First-principles data

[MS-PBEl] EuGe2-type barium disilicide, uniaxial [1-100] strain of -3%: electronic density of states near the Fermi level (within about 0.2 eV) = 0.248 states/eV per atom, ⟨vF⟩ = 5.665 10⁵ m/s, strain-induced change in total energy = 7.027 meV atom⁻¹, uniaxial tensile stress (negative in compression) = -2.914 GPa
[PBEsol+SOC] Pt4GeSi (P4/mmm): electronic density of states near the Fermi level (within about 0.2 eV) = 0.278 states/eV per atom
[PET-MAD-S 1.6+D3(BJ) (machine-learned potential)] trigonal WSSe (P3m1), P3m1 ordering, 33% unlike pairs: volume per atom = 19.1 Å³/atom
[DFT (PBEsol)] cubic MnPt15 (Pm-3m): electronic density of states near the Fermi level (within about 0.4 eV) = 1.020 states/eV per atom, DOS spin polarization near EF = 3.23 %, largest local magnetic moment (spin contribution) = 3.596 μ_B
[CAM-B3LYP+SOC] tetragonal BaSr2Lu2O6 (I4/mmm): theoretical minimum direct band gap = 6.994 eV
[HISS] rhombohedral C4Cl3CoO4Ge (R3): theoretical bandgap = 5.39 eV
[SevenNet-0 (machine-learned potential)] moganite (silica) (C2/c): volume per atom = 13.9 Å³/atom [measured: volume 12.67 Å³/atom (298 K, diffraction)]
[DFT (PBEsol)] rhombohedral Ga2Al2BP5 (R3m), with the lattice vectors of Ga2Al2BAs5: conduction-band effective mass = 0.14 m_0
[hybrid DFT (HSE06)] HfVSe3Te (Pm), on the lattice of HfTaSe3Te: electronic density of states near the Fermi level (within about 0.4 eV) = 0.263 states/eV per atom, DOS spin polarization near EF = 41.80 %, largest local magnetic moment (spin contribution) = 1.811 μ_B
[TM] WTa2Se6 (P-6m2) (remark: doubtful: it includes the strain energy of another functional's geometry): E_f = -0.75 eV/atom
[hybrid DFT (HSE06)] orthorhombic MnAl6 (Cmcm), uniaxial [010] strain of -1.6%: volume per atom = 14.8 Å³/atom
[DFT (PBEsol)] monoclinic Mg4AuCu2Al (C2/m), shear strain of +0.75% between the [100] and [010] directions: electronic density of states near the Fermi level (within about 0.2 eV) = 0.285 states/eV per atom, strain-induced change in total energy = 0.108 meV atom⁻¹, shearing stress (τ) = 0.274 GPa